Computed values

In experiments on C6H6BIO2 (P-1) at ambient pressure, the volume is 12.37 Å³/atom (193 K, diffraction). We ran PET-OMat-S+D3(BJ) (machine-learned potential) on C$_6$H$_6$BIO$_2$ in P$\bar{1}$ (pressure: 1 GPa) and found that its volume is 10.7 Å³ per atom.
When barium palladium sulfide (Ba$_2$PdS) in R$\bar{3}$m is calculated with DFT-PBEsol, the volume is 32.4 Å³ per atom.